Calculated properties

According to vdW-DF-C09, intermetallic BaRh3Zn2 (#191) (-1.2% isotropic strain within the (0001) plane) has a strain energy per atom of 3.303 meV per atom and a half-trace of the in-plane stress tensor (compression negative) of -2.737 GPa. According to GGA-PBEsol, Ti4NbCo5 (P4/mmm) (at 8 GPa) (remark: doubtful) has a density of states N(E) averaged over approximately EF ± 0.2 eV of 1.000 states/eV per atom and a maximum atom-resolved spin moment of 0.648 Bohr magnetons. At the rev-vdW-DF2 level, the calcium aluminum sulfide Ca2Al2S5 (#164) shows a theoretical lowest direct band-gap energy E_dir of 1.565 eV. According to PET-OMat-S (machine-learned potential), intermetallic La2Li3AlPb4 (#115) has a formation energy from the elements of -0.4 eV per atom. According to TASK, the calcium lead telluride CaPb2Te3 (#71) (remark: doubtful) has a CBM effective mass of 0.18 m_0. At the LDA level, the barium chromium fluoride BaCrF6 (#166) (FM) shows a density of states N(E) averaged over approximately EF ± 0.4 eV of 0.509 states/eV per atom, a spin polarization P close to the Fermi level of 100 % and a maximum atom-resolved spin moment of 1.831 Bohr magnetons. According to TASK, the beryllium copper scandium telluride Be2CuScTe4 (#121) has a hole effective mass (harmonic mean over directions) of 0.811 m_0. According to HSE06, intermetallic RuNiAl2 (#123) has an elastic stiffness constant C13 of 107.6 GPa, an elastic stiffness constant C33 of 362.1 GPa, an elastic stiffness constant C44 of 110.5 GPa, a ν (Hill average) of 0.249, a polycrystalline longitudinal sound velocity of 7.008 km/s and a polycrystalline shear wave velocity of 4.054 km/s. According to r²SCAN, Cl2H4MnO2 (#12) (-1.5% [001] uniaxial strain) (remark: not the ground state; doubtful) has a CBM effective mass of 1.93 m_0. According to GGA-PBEsol, intermetallic VMnFeIn (#216) (remark: doubtful) has an atomic volume of 13 Å³/atom. According to DD-RSH-CAM, Al7As4Sb3 (R3) (+2.4% uniaxial strain along [0001], other dimensions held) has a theoretical lowest direct band-gap energy E_dir of 2.173 eV. At the r²SCAN level, the cesium lithium aluminum hydride Cs2LiAlH6 (#225) (at the lattice parameters of Rb2LiAlH6) shows a theoretical lowest direct band-gap energy E_dir of 3.733 eV. At the MACE-MPA-0 (machine-learned potential) level, intermetallic Pd9AlSn2 (#123) (remark: without LO-TO splitting) shows an ω_max(Γ) of 226 cm⁻¹. According to HSE06, the lead mercury sulfide Pb3HgS4 (#1) (remark: doubtful: it includes the strain energy of another functional's geometry) has a formation energy from the elements of -0.4 eV per atom. According to GGA-PBEsol, CaGe4O9 (#5) (+1% isotropic strain within the (010) plane) has a strain energy per atom of 1.339 meV per atom and a half-trace of the in-plane stress tensor (compression negative) of 1.956 GPa. At the LDA level, C6H9N3S2 (#4) ((001) in-plane biaxial strain of +3%, no out-of-plane cell relaxation) shows a CBM effective mass of 1.98 m_0. At the PBEsol+D3(BJ) level, C5H4N2Se2 (P21/m) (remark: doubtful: it includes the strain energy of another functional's geometry) shows a formation energy from the elements of 0.1 eV per atom. At the GGA-PBEsol level, intermetallic ScGa (#62) shows a formation energy from the elements of -0.6 eV per atom. At the LDA level, intermetallic TiAgAl (#194) (remark: without LO-TO splitting) shows an ω_max(Γ) of 329 cm⁻¹. At the rVV10 level, C11H6ClO3P (#2) (under an applied pressure of 1.5 GPa) (remark: without LO-TO splitting) shows an ω_max(Γ) of 3197 cm⁻¹. At the r²SCAN level, intermetallic CuAgNiSn2 (#156) shows a density of states N(E) averaged over approximately EF ± 0.2 eV of 0.311 states/eV per atom. At the r²SCAN+D4 level, CTe2 (carbon ditelluride) (#64) (under an applied pressure of 1.5 GPa) (remark: doubtful: the gap is so narrow that the bands may be crossed or inverted) shows a theoretical lowest direct band-gap energy E_dir of 0.505 eV. According to r²SCAN+D3(BJ), Al4AsInP4 (#82) (at the lattice parameters of GaAl4P4As) has a theoretical lowest direct band-gap energy E_dir of 2.383 eV. According to r²SCAN, the yttrium titanium nitride YTi2N3 (#139) has a ρ of 5.548 g/cm^3, an average nearest-neighbor distance of 2.090 Å, an a-axis lattice constant of 3.193 Å, a unit-cell edge length c of 13.31 Å and a mean Ti-site bond distance (CN = 6) of 2.223 Å. According to rev-vdW-DF2, NbC (niobium carbide) (#71) has an atomic volume of 11 Å³/atom. In experiments on NbC (Fm-3m), the volume is 11.16 Å³/atom (diffraction). At the HSE06 level, the yttrium lutetium indium oxide YLuIn2O6 (#164) shows a theoretical lowest direct band-gap energy E_dir of 3.753 eV. At the HSE06 level, Ge2N4Si (#122) (+1% [001] uniaxial strain) shows a lowest photon energy hν with α ≥ 10 μm⁻¹ of 5.967 eV, a 589 nm reflectivity of 12.85 %, an index of refraction n for 589 nm light of 2.118, an extinction coefficient at 589 nm of 0.000, an index of refraction n for 193 nm light of 2.649 and an extinction coefficient at 193 nm of 0.253. According to PBEsol+SOC, wolframite nickel tungstate has a maximum atom-resolved spin moment of 1.523 Bohr magnetons and a maximum on-site orbital magnetic moment (absolute value) of 0.157 Bohr magnetons. As measured, it has an ordered moment of 2.25 μB (single crystal, for Ni, single-crystal neutron diffraction). At the HSE06 level, NS3Sn (#148) (-3.6% [11-20] uniaxial strain) shows a theoretical Eg of 0.0 eV. At the TASK level, Ba5Se4Te (I4/m) (remark: doubtful) shows a CBM effective mass of 0.42 m_0. At the SCAN+rVV10 level, α-N (Pa-3) shows a theoretical Eg of 7.6 eV. Measurements on N2 (Pa-3) find an optical gap of 8.5 eV (film, 6 K, VUV absorption). At the HSE06+D3(BJ) level, C9H7P3 (#2) shows a theoretical lowest direct band-gap energy E_dir of 1.693 eV.